Computed values

rutile TiO2(110) slab (P42/mnm, #136), thickness t = 16.2 Å by PW91 -> calculated VBM–CBM gap 1.69 eV [lab value: bulk TiO2 (rutile, P42/mnm): band gap = 3.0 eV]
ordered Hf0.5Ti0.5Si(010) slab (Pmc21, #26), thickness t = 10.2 Å by revPBE -> calculated VBM–CBM gap 0.00 eV
rock-salt NaBr (Fm-3m) by HSE06@PBE -> calculated VBM–CBM gap 5.17 eV [lab value: band gap = 7.1 eV]
GeSi2 (C2/m), (100) surface, 5.8 Å film, hydrogen-capped by HSE06 hybrid DFT -> calculated VBM–CBM gap 2.25 eV
TiMoC2(10-10) slab (R-3m, #166), thickness t = 4.4 Å by DFT (PBE) -> calculated VBM–CBM gap 0.00 eV
HfZrNbN3 (C2, #5) by r2SCAN meta-GGA -> calculated VBM–CBM gap 0.00 eV
t-HfO2(100) slab, thickness t = 5.3 Å by HSE06@PBE -> calculated VBM–CBM gap 4.12 eV [lab value: bulk HfO2 (monoclinic, P21/c): band gap = 6.0 eV (approximate)]
Al, (110) thin film, thickness ≈ 10 Å by LDA (VWN) -> calculated VBM–CBM gap 0.00 eV
KNaNb2O6 (R3, #146) by HSE06@PBE -> calculated VBM–CBM gap 5.91 eV
NaCu4S2O2 (P3m1, #156) by DFT (PBEsol) -> calculated VBM–CBM gap 0.00 eV
InGaAl2N4 (Pm, #6) by DFT (PBEsol) -> calculated VBM–CBM gap 1.37 eV
YAl4N5 (I4/m) by DFT-LDA -> calculated VBM–CBM gap 2.35 eV
AuAlSe2 (Pmn21, #31) by PBE+D3 -> calculated VBM–CBM gap 0.36 eV
PNbS4(100) slab (I-4, #82), thickness t = 5.6 Å by HSE06 hybrid DFT (remark: doubtful: the cells may differ in a second way, such as a distortion that only some of them made, so their differences needn't come from the stated change) -> calculated VBM–CBM gap 1.93 eV
zinc-blende CdSe(110) slab (F-43m, #216), thickness t = 10.9 Å by HSE06 hybrid DFT -> calculated VBM–CBM gap 2.09 eV [lab value: bulk CdSe (sphalerite, F-43m): band gap = 1.7 eV (300 K, direct)]
Cs4CdAsP(11-20) slab (R3m, #160), thickness t = 6.2 Å by r2SCAN meta-GGA -> calculated VBM–CBM gap 0.69 eV
Al6P5As (Pmm2) by DFT (PBE) -> calculated VBM–CBM gap 1.36 eV
ordered Sn0.5Ge0.5Se (Pmc21, #26) by GLLB-SC -> calculated VBM–CBM gap 1.24 eV
NbWTi2O8(001) slab (Immm, #71), thickness t = 10.2 Å by DFT (PBEsol) -> calculated VBM–CBM gap 0.00 eV
HfTe2 (P63mc, #186), atomically thin sheet, 1L by DFT-LDA -> calculated VBM–CBM gap 0.00 eV
Sn3S3TeSe2, atomically thin sheet by DFT (PBE) -> calculated VBM–CBM gap 0.54 eV
MgRuN2(11-20) slab (R3m, #160), thickness t = 9.8 Å by DFT (PBEsol) (remark: doubtful: the gap is so narrow that the bands may be crossed or inverted) -> calculated VBM–CBM gap 0.09 eV
CrSBr (Pmmn, #59), atomically thin sheet, 1L by rev-vdW-DF2 -> calculated VBM–CBM gap 0.46 eV [lab value: CrSBr (Pmmn): optical gap = 1.33 eV (film, 3 layers, 4 K, micro-photoluminescence)]
MoAsF (R3m), sheet, 1 layer by DFT (PBE) -> calculated VBM–CBM gap 1.16 eV
Si2CGe(11-20) slab (R3m, #160), thickness t = 3.5 Å by PBE+D3(BJ) -> calculated VBM–CBM gap 0.83 eV
Lu2Si4TaNbO16 (P-4m2, #115) by r2SCAN meta-GGA -> calculated VBM–CBM gap 3.26 eV
Au2O3(010) slab (Fdd2, #43), thickness t = 6.4 Å by HSE06@PBE -> calculated VBM–CBM gap 1.03 eV
KAuS (Cmcm), (100) surface, 6.3 Å film by WC -> calculated VBM–CBM gap 2.12 eV
K2WBr3Cl3 (Fmm2) by LAK -> calculated VBM–CBM gap 0.00 eV
B1 AlN(110) slab, thickness t = 22.9 Å by PBE0@PBE -> calculated VBM–CBM gap 3.20 eV [lab value: bulk AlN (wurtzite, P63mc): band gap = 6.2 eV (300 K, direct)]
AlBN2(11-20) slab (R3m, #160), thickness t = 11.4 Å by DFT (PBEsol) (remark: doubtful: the cells may differ in a second way, such as a distortion that only some of them made, so their differences needn't come from the stated change) -> calculated VBM–CBM gap 2.69 eV
MoSeTe (R3m), sheet, 2 layers by HSE06@PBE -> calculated VBM–CBM gap 1.16 eV